DFT results

According to r2SCAN+U, MnFe2O2F4 [Pnnm] has a max. atomic moment of 4.23 μB, a spontaneous magnetization of 0.00 T and an E(lowest non-FM order) − E(FM) of -164 meV per magnetic atom. According to r2SCAN, Ag3SbS4 [P-43m] has a magnetization M of 0.00 μB per atom. At the r2SCAN level, monoclinic BaAgF6 [C2/m, no. 12] shows a magnetization M of 0.00 μB per atom. According to PBE, D03 Mg3La has a cell volume per atom of 26.5 Å3/atom. Measurements on it find a volume of 26.29 Å³/atom (diffraction). According to r2SCAN+rVV10, wurtzite ZnS has a theoretical density of 4.18 g/cm3, an E_hull (compound itself excluded from the hull) of -568 meV atom⁻¹ and a cohesive energy of 3.35 eV atom⁻¹. In experiments on it, the density is 4.09 g/cm³ (wurtzite 2H, X-ray density). In experiments on ZnS (zincblende, F-43m), the cohesive energy is 3.11 eV per atom. At the r2SCAN level, α-MnTe [P63/mmc] shows a magnetization M of 0.00 μB per atom. At the r2SCAN+U level, orthorhombic UCoO3 [Pnma, no. 62] shows a magnetization M of 0.00 μB per atom. At the r2SCAN+U level, Li6Ni5O5F6 [I4/mmm] shows a formation energy of -2.27 eV atom⁻¹. At the r2SCAN+rVV10 level, tetragonal GdNaK2Cl6 [I4/m, no. 87] shows a cell volume per atom of 28.2 Å3/atom. At the r2SCAN+rVV10 level, tetragonal Ca2Rb3Br6F [I4/mmm, no. 139] shows a theoretical density of 3.35 g/cm3, an E_hull (compound itself excluded from the hull) of 54 meV atom⁻¹ and a cohesive energy of 3.76 eV atom⁻¹. According to r2SCAN, CsGaH2 [Cmcm] has a magnetization M of 0.00 μB per atom. At the HSE06 level, tetragonal PtHg2F6 [I4/mmm, no. 139] shows a computed E_g (direct) of 2.83 eV, a theoretical density of 5.41 g/cm3 and an E_hull (compound itself excluded from the hull) of 82 meV atom⁻¹. At the HSE06 level, orthorhombic TaCuRb2S4 [Fddd, no. 70] shows a formation energy of -1.23 eV atom⁻¹. According to r2SCAN+U+rVV10, orthorhombic Cr2MnI6 [Pnnm, no. 58] (remark: the magnetic order is undecided) has a magnetization M of 0.33 μB per atom. At the r2SCAN+U level, tetragonal NiZnTl2F6 [P4/mmm, no. 123] shows a formation energy of -2.27 eV atom⁻¹. According to HISS, chalcopyrite CuGaSe2 [I-42d] has a computed E_g (HISS) of 1.88 eV and a computed excess of the smallest direct bandgap over the fundamental bandgap at the HISS level of 0.00 eV. In the lab, it shows a band gap of 1.7 eV (chalcopyrite, 298 K). At the PBE level, tetragonal CrBaI4 [I41md, no. 109] shows a max. atomic moment of 3.64 μB, a spontaneous magnetization of 0.17 T and an E(lowest non-FM order) − E(FM) of 12 meV per magnetic atom. At the PBEsol with Hubbard-I f levels level, double perovskite EuBa2SbO6 shows a computed band gap in the Hubbard-I approximation (zero or set by a 4f level) of 3.4 eV. At the r2SCAN level, CoCN2 [P63/mmc] shows a max. atomic moment of 2.44 μB and a spontaneous magnetization of 0.00 T. According to r2SCAN+rVV10, rhombohedral Bi2Li11I5 [R3m, no. 160] has a theoretical density of 3.83 g/cm3, an E_hull (compound itself excluded from the hull) of 30 meV atom⁻¹ and a cohesive energy of 2.68 eV atom⁻¹. At the a fit to the RPA's screening (on r2SCAN's bands) level, triclinic CsB2F7 [P1, no. 1] shows an inverse screening length of 1.39 Å⁻¹. At the HSE06 level, monoclinic AuCu2RbTe2 [C2/m, no. 12] shows a computed band gap of 0.84 eV. According to r2SCAN, tetragonal TaLu2NaO4F4 [I-4, no. 82] has a cell volume per atom of 12.4 Å3/atom. According to r2SCAN, tetragonal AgCuY2Sb4 [I-42m, no. 121] (no spin) has a cell volume per atom of 24.5 Å3/atom. At the HSE06 level, orthorhombic AgBa2O3 [Immm, no. 71] shows an E_g (HSE06) of 1.25 eV. According to r2SCAN+U, Ba2CrPuO6 [Fm-3m] has a max. atomic moment of 2.64 μB, a spontaneous magnetization of 0.00 T and an E(lowest non-FM order) − E(FM) of -62 meV per magnetic atom. According to DD-r2SCANH with spin-orbit coupling, rhombohedral TaLuPbSrO6 [R3, no. 146] has a computed band gap of 5.21 eV. According to PBEsol, orthorhombic CuAc2CsSe4 [Cmcm, no. 63] (compare: mixture) has a volume V from the PBE functional revised for solids (PBEsol) of 31.34 Å3/atom and a formation energy calculated with the PBEsol functional of -1.550 eV atom⁻¹. According to r2SCAN+rVV10, monoclinic V2CaO6 [C2/m, no. 12] has a theoretical density of 3.64 g/cm3, an E_hull (compound itself excluded from the hull) of -14 meV atom⁻¹ and a cohesive energy of 6.09 eV atom⁻¹. According to r2SCAN, orthorhombic LaBaAgTe3 [Cmcm, no. 63] has a computed band gap of 1.37 eV. At the HSE06 level, hexagonal Li5NS [P-6m2, no. 187] shows a computed E_g (direct) of 2.83 eV. At the r2SCAN+rVV10 level, Ca4MgSb4 [Cmce] shows a cell volume per atom of 28.9 Å3/atom.